Within r2SCAN+rVV10, Na3Sc3ZrTe8 in R-3m is found to have a theoretical smallest valence-to-conduction band separation at the same k-point of 0.60 eV and a theoretical E_g (with SOC) of 0.28 eV. Within HSE, C11H9Cl2NO2 in P-1 is found to have a theoretical smallest valence-to-conduction band separation at the same k-point of 3.85 eV and a theoretical E_g (with SOC) of 3.85 eV. Ag2Cl8RbTh in #2 was studied in HSE, where its theoretical smallest valence-to-conduction band separation at the same k-point equals 0.44 eV and its theoretical E_g (with SOC) equals 0.43 eV. CrH6Li3 in #167 was studied in HSE, where its theoretical smallest valence-to-conduction band separation at the same k-point equals 4.25 eV. AmCsTe3Zn in #63 was studied in HSE, where its theoretical smallest valence-to-conduction band separation at the same k-point equals 0.78 eV. phenacite-type AsLiO4Zn was studied in HSE, where its theoretical smallest valence-to-conduction band separation at the same k-point equals 5.19 eV and its theoretical E_g (with SOC) equals 5.18 eV. Within r²SCAN, AsLiS3Sr in #14 is found to have a theoretical smallest valence-to-conduction band separation at the same k-point of 2.12 eV. Within HSE, BiSe6Tl3Y2 in #12 is found to have a theoretical smallest valence-to-conduction band separation at the same k-point of 2.05 eV, a theoretical E_g (with SOC) of 0.72 eV and a theoretical direct gap E_g,dir with spin-orbit coupling included of 1.46 eV. In experiments on AgS2Sb (miargyrite, monoclinic, Cc), the band gap is 1.72 eV (powder, diffuse reflectance spectroscopy). Within HSE, AgS2Sb in #11 is found to have a theoretical smallest valence-to-conduction band separation at the same k-point of 1.70 eV, a theoretical E_g (with SOC) of 1.42 eV and a theoretical direct gap E_g,dir with spin-orbit coupling included of 1.67 eV. As2BiLiO7 in #5 was studied in HSE, where its theoretical smallest valence-to-conduction band separation at the same k-point equals 4.54 eV, its theoretical E_g (with SOC) equals 3.92 eV and its theoretical direct gap E_g,dir with spin-orbit coupling included equals 4.04 eV. Within r2SCAN+rVV10, AcBr6KSn in #102 is found to have a theoretical smallest valence-to-conduction band separation at the same k-point of 3.67 eV and a theoretical E_g (with SOC) of 3.48 eV. Within r2SCAN+rVV10, Na3ErSb2Te6 in C2/m (remark: 4f levels left out) is found to have a theoretical smallest valence-to-conduction band separation at the same k-point of 1.75 eV, a theoretical E_g (with SOC) of 1.37 eV and a theoretical direct gap E_g,dir with spin-orbit coupling included of 1.60 eV.